Calculated properties

| Compound | Symmetry | measured | Functional | Remark | Result |
|---|---|---|---|---|---|
| BaCu4As2 | No. 166 | volume = 18.09 Å³/atom (diffraction) | rev-vdW-DF2 | - | average volume per atom 17.9 A^3/atom |
| ScZr2Bi | No. 63 | - | DFT-r2SCAN | - | heat of formation -0.31 eV/atom |
| Sc2Ti2O7 | No. 12 | - | DFT-HSE06 | - | calculated Eg 5.45 eV |
| Zr4Ta2C5 | C2/m | - | r2SCAN, from the optical spectrum | - | free-carrier plasma energy 3.76 eV |
| Y5Ti3N8 | No. 166 | - | phonons alone in PBEsol, at 300 K | - | electron mean free path at room temperature 4.9 nm |
| Nd3CuSiS7 | P63 | - | DFT-HSE06 | 4f levels left out | calculated minimum direct band gap 2.70 eV |
| 2H-molybdenum(IV) sulfide | No. 194 | formation enthalpy = -65.8 kcal/mol (298 K) | r2SCAN+rVV10 | - | heat of formation -0.99 eV/atom |
| DyIr6B4 | P6/mmm | - | r2SCAN, Reuss's bound at 300 K | - | bulk modulus in the Reuss approximation at room temperature from the r2SCAN meta-GGA 243.1 GPa |